Computed values

Formula, Space group, System, Method, Remark, Result, measured
Ta₃TiO₈, "P2/m, no. 10", -, HSE06, -, largest spin moment on one atom 0.472 μB, -
Se₃Cl₂, "P2₁/c, no. 14", +2.4% uniaxial strain along [100], PBE+D3(BJ), doubtful, mean electron effective mass 1.05 m_e, -
rutile SnO₂, "P4₂/mnm, no. 136", +0.75% shear strain between [100] and [001], PBE+D3(BJ), without LO-TO splitting, highest zone-center phonon frequency 713 cm-1, unstrained SnO2 (P42/mnm): highest zone-centre phonon 781 cm⁻¹ (Raman)
NiGa2Te4, P-42m, -, SCAN, -, density of states within about 0.4 eV of the Fermi level 0.676 states/eV per atom, -